First-principles data

At the DFT (PBEsol) level, NiBiSe (P213) (remark: without LO-TO splitting) shows a top optical phonon of 207 cm-1.
At the DFT (PBEsol) level, CrB-type NiB (under biaxial strain of +2% in the (001) plane) shows a longest distance from Ni to its first shell of neighbours of 2.179 Å and a strain normal to the (001) plane of -1.870 %.
According to rSCAN, beta-Li3N has a hole mass (harmonic mean over directions) of 1.168 m_e.
At the DFT (PBE) level, hexagonal La2O2S shows a hole mass (harmonic mean over directions) of 1.621 m_e.
According to DFT (PBEsol), InAuPdAg (P3m1) has a volume of 20 Å³/atom.
As measured, BaSe (B1, Fm-3m) at ambient pressure has a density of 5.02 g/cm³. As measured, BaSe (Fm-3m) at ambient pressure has a = 6.6 Å. According to DFT (PBEsol), rocksalt BaSe (Fm-3m) (at 3 gigapascals) has a lattice constant a of 6.411 Å, a density of 5.453 g/cm³, a mean distance to the nearest neighbour of 3.205 Å, a shortest distance from Se to its first shell of neighbours of 3.205 Å, a longest distance from Se to its first shell of neighbours of 3.205 Å and a change in volume of -6.236 %.
According to HSE06@PBE, ordered AlP0.5As0.5 (P-4m2) ((001) biaxial strain, ε_∥ = +2%, ε_⊥ = 0) has a calculated band gap of 2.0 eV.
Experimentally, Zr2Ni (I4/mcm) at ambient pressure has a volume of 18.32 Å³/atom (diffraction). At the EAM (force field) level, Zr2Ni (I4/mcm) (at 6 gigapascals) shows a volume of 17 Å³/atom.
According to vdW-DF-cx, cubic SrF2 (Fm-3m) (under biaxial strain of -0.75% in the (110) plane) has an energy relative to the unstrained cell of 0.698 meV/atom and a mean in-plane stress, positive in tension of -0.974 GPa.
At the PET-MAD-S 1.6 (machine-learned potential) level, ordered TiNb0.5Ta0.5N2 (Cmmm) shows an energy of formation of -1.5 eV/atom.
According to DFT (PBE), ω-Zr (remark: without LO-TO splitting) has a top optical phonon of 142 cm-1.
At the hybrid DFT (HSE06) level, matlockite-type SrFBr (P4/nmm) shows a calculated smallest direct gap of 6.436 eV.
At the DFT (PBEsol) level, VNbCN (Pmm2) shows a bulk modulus of 314 GPa.
When SiO2 (P42/mnm) at ambient pressure is measured, the optical gap is 8.75 eV (single crystal, 290 K, optical absorption threshold). At the DFT (PBE) level, β-cristobalite SiO2 (I-42d) (at 4 gigapascals) shows a calculated smallest direct gap of 6.738 eV.
At the DFT (PBE) level, Ag2CuAl (P3m1) shows an energy of formation of 0.0 eV/atom.
In experiments on HfGeO4 (I41/a), the volume is 10.34 Å³/atom (diffraction). At the DFT (PBEsol) level, HfGeO4 (Cmmm) shows a volume of 11 Å³/atom.